Q: What does GGA-PBE give for TaSiC2 in P6_3mc, no. 186 (at 3 GPa)?
A: The unit-cell parameter a is 3.195 Å, the length of lattice vector c is 11.07 Å, the ρ is 7.905 g cm⁻³, the mean nearest-neighbour distance is 1.958 Å, the shortest C–neighbor distance in the first coordination shell is 1.926 Å and the longest C bond length in the first coordination shell is 2.163 Å.

Q: What does GGA-PBE give for Ga3InO6 in Cm (at 2.5 GPa)?
A: The unit-cell parameter a is 12.68 Å, the length of lattice vector b is 3.159 Å, the length of lattice vector c is 5.977 Å, the ρ is 5.981 g cm⁻³, the mean nearest-neighbour distance is 1.901 Å and the shortest In–neighbor distance in the first coordination shell is 2.115 Å.

Task: estimate the GGA-PBEsol result for BaHfN2 in R3m (+1.2% biaxial strain in the (0001) plane).
Answer: unit-cell parameter a 3.679 Å, length of lattice vector c 20.18 Å, ρ 7.242 g cm⁻³, mean nearest-neighbour distance 2.135 Å, shortest Ba–neighbor distance in the first coordination shell 2.497 Å and longest Ba bond length in the first coordination shell 2.497 Å

Task: estimate the GGA-PBE result for NaLaRu2O6 in I-42m (-0.8% biaxial strain in the (001) plane).
Answer: unit-cell parameter a 5.429 Å, length of lattice vector c 8.026 Å, ρ 6.459 g cm⁻³, mean nearest-neighbour distance 2.082 Å, shortest O–neighbor distance in the first coordination shell 1.977 Å and longest O bond length in the first coordination shell 2.007 Å

Q: What does r²SCAN give for W3Ta3PtAg intermetallic in Pmmm, no. 47 (-1.5% biaxial strain in the (001) plane)?
A: The unit-cell parameter a is 3.382 Å, the length of lattice vector b is 4.351 Å, the length of lattice vector c is 8.898 Å, the ρ is 17.72 g cm⁻³, the mean nearest-neighbour distance is 2.755 Å and the shortest Pt–neighbor distance in the first coordination shell is 2.755 Å.

Task: estimate the r2SCAN+D3(BJ) result for MnC2O6 in P2_1/c, no. 14.
Answer: unit-cell parameter a 4.705 Å, length of lattice vector b 6.711 Å, length of lattice vector c 7.719 Å, ρ 2.421 g cm⁻³, mean nearest-neighbour distance 1.351 Å and conventional unit-cell parameter β 100.0 deg

Task: estimate the GGA-PBEsol result for Ge4S2SeTe in Cm, no. 8 (+1.5% uniaxial strain along [001]).
Answer: unit-cell parameter a 13.38 Å, length of lattice vector b 3.908 Å, length of lattice vector c 6.812 Å, ρ 5.298 g cm⁻³, mean nearest-neighbour distance 2.579 Å and shortest Ge–neighbor distance in the first coordination shell 2.461 Å

Task: estimate the GGA-PBEsol result for ScLiAs2O7 in C2, no. 5.
Answer: unit-cell parameter a 6.766 Å, length of lattice vector b 8.588 Å, length of lattice vector c 4.881 Å, ρ 3.785 g cm⁻³, mean nearest-neighbour distance 1.763 Å and conventional unit-cell parameter β 103.9 deg
In experiments on it, a = 6.79, b = 8.532, c = 4.845 Å (single crystal, 293 K, single-crystal X-ray diffraction, on the paper's own axes).

Task: estimate the GGA-PBEsol result for titania(B) in C2/m, no. 12 (+0.8% biaxial strain in the (001) plane).
Answer: unit-cell parameter a 12.26 Å, length of lattice vector b 3.763 Å, length of lattice vector c 6.501 Å, ρ 3.701 g cm⁻³, mean nearest-neighbour distance 1.857 Å and shortest Ti–neighbor distance in the first coordination shell 1.765 Å
As measured, TiO2 (C2/m) has a = 12.179, b = 3.741, c = 6.525 Å (powder, diffraction, on the paper's own axes). As measured, unstrained TiO2 (TiO2(B), monoclinic, C2/m) has a density of 3.73 g/cm³.

Q: What does r²SCAN give for MnO2 in Fd-3m (remark: not the ground state)?
A: The unit-cell parameter a is 8.045 Å, the ρ is 4.435 g cm⁻³ and the mean nearest-neighbour distance is 1.905 Å.
Measurements on MnO2 (Fd-3m) find a = 8.029 Å (spinel (λ)). Measurements on MnO2 (pyrolusite, P42/mnm) find a density of 5.026 g/cm³ (given as specific gravity).

Q: What does GGA-PBEsol give for Fe4S2TeSe in P-6m2 (remark: doubtful)?
A: The unit-cell parameter a is 3.385 Å and the length of lattice vector c is 10.88 Å.

Q: What does r²SCAN give for Ge4SSe7 in C2, no. 5 (+1.5% biaxial strain in the (010) plane)?
A: The unit-cell parameter a is 11.27 Å, the length of lattice vector b is 5.908 Å, the length of lattice vector c is 11.37 Å, the ρ is 4.275 g cm⁻³, the mean nearest-neighbour distance is 2.342 Å and the shortest S–neighbor distance in the first coordination shell is 2.251 Å.

Q: What does PBE+D3(BJ) give for WMoS2Te2 in P3m1 (-1% biaxial strain in the (0001) plane)?
A: The unit-cell parameter a is 3.280 Å, the length of lattice vector c is 25.93 Å, the ρ is 8.237 g cm⁻³, the mean nearest-neighbour distance is 2.536 Å, the shortest S–neighbor distance in the first coordination shell is 2.409 Å and the longest S bond length in the first coordination shell is 2.434 Å.

Task: estimate the GGA-PBE result for SnGeSi4N8 in Pm, no. 6.
Answer: unit-cell parameter a 7.889 Å, length of lattice vector b 3.035 Å, length of lattice vector c 8.012 Å, ρ 4.130 g cm⁻³, mean nearest-neighbour distance 1.769 Å and conventional unit-cell parameter β 119.4 deg

Q: What does GGA-PBE give for rubidium tin oxide (Rb4SnO4) in P-1, no. 2?
A: The unit-cell parameter a is 6.908 Å, the length of lattice vector b is 6.915 Å, the length of lattice vector c is 10.26 Å, the ρ is 4.088 g cm⁻³, the mean nearest-neighbour distance is 2.374 Å and the shortest Rb–neighbor distance in the first coordination shell is 2.809 Å.
Experiment gives it a = 6.773, b = 6.776, c = 10.122 Å (diffraction, on the paper's own axes).

Task: estimate the r²SCAN result for TiSiO4 (titanium orthosilicate) in P-3m1, no. 164 (at 4 GPa).
Answer: unit-cell parameter a 5.352 Å, length of lattice vector c 9.449 Å, ρ 1.983 g cm⁻³, mean nearest-neighbour distance 1.671 Å, shortest Ti–neighbor distance in the first coordination shell 1.755 Å and longest Ti bond length in the first coordination shell 1.804 Å

Task: estimate the PBE+D3(BJ) result for barium carbide (Ba3C) in P6_3/mcm, no. 193.
Answer: unit-cell parameter a 7.533 Å, length of lattice vector c 7.261 Å, ρ 3.946 g cm⁻³ and mean nearest-neighbour distance 2.787 Å

Q: What does GGA-PBE give for magnesium zinc oxide (Mg2ZnO3) in Immm, no. 71 (+2% biaxial strain in the (010) plane)?
A: The unit-cell parameter a is 3.089 Å, the length of lattice vector b is 4.206 Å, the length of lattice vector c is 9.254 Å, the ρ is 4.474 g cm⁻³, the mean nearest-neighbour distance is 2.103 Å and the shortest O–neighbor distance in the first coordination shell is 2.103 Å.

Q: What does r²SCAN give for cobalt zinc oxide (Co3Zn2O8) in P6_3mc, no. 186?
A: The unit-cell parameter a is 5.646 Å, the length of lattice vector c is 9.232 Å, the ρ is 5.676 g cm⁻³, the mean nearest-neighbour distance is 1.872 Å, the shortest Co–neighbor distance in the first coordination shell is 1.817 Å and the longest Co bond length in the first coordination shell is 1.927 Å.

Q: What does GGA-PBEsol give for Au2S (aurous sulfide) in Pn-3m, no. 224?
A: The unit-cell parameter a is 5.236 Å, the ρ is 9.858 g cm⁻³ and the mean nearest-neighbour distance is 2.267 Å.
In experiments on it, a = 5.021 Å (diffraction) and the density is 11 g/cm³ (cubic, 298 K).

Q: What does GGA-PBE give for tin bismuth telluride (SnBi2Te4) in I-4m2, no. 119 (-0.5% uniaxial strain along [001])?
A: The unit-cell parameter a is 6.323 Å, the length of lattice vector c is 12.51 Å, the ρ is 6.951 g cm⁻³, the mean nearest-neighbour distance is 3.137 Å, the shortest Bi–neighbor distance in the first coordination shell is 3.127 Å and the longest Bi bond length in the first coordination shell is 3.162 Å.
In the lab, unstrained SnBi2Te4 (trigonal, R-3m) shows a density of 7.49 g/cm³ (calculated from lattice parameters).

Task: estimate the GGA-PBE result for half-Heusler BiPtLu.
Answer: unit-cell parameter a 6.680 Å, ρ 12.90 g cm⁻³ and mean nearest-neighbour distance 2.893 Å
As measured, it has a = 6.58 Å (half-Heusler (MgAgAs type), single crystal, X-ray diffraction).

Task: estimate the GGA-PBEsol result for Fe2Mo intermetallic in P6_3/mmc, no. 194 (remark: doubtful).
Answer: unit-cell parameter a 4.612 Å, length of lattice vector c 7.634 Å, ρ 9.807 g cm⁻³ and mean nearest-neighbour distance 2.413 Å
Experimentally, it has a = 4.755, c = 7.767 Å (hexagonal Laves).

Task: estimate the PBE+D3(BJ) result for SbTaCl8 in Cmmm, no. 65.
Answer: unit-cell parameter a 7.276 Å, length of lattice vector b 9.964 Å, length of lattice vector c 7.474 Å, ρ 3.593 g cm⁻³, mean nearest-neighbour distance 2.389 Å and shortest Ta–neighbor distance in the first coordination shell 2.307 Å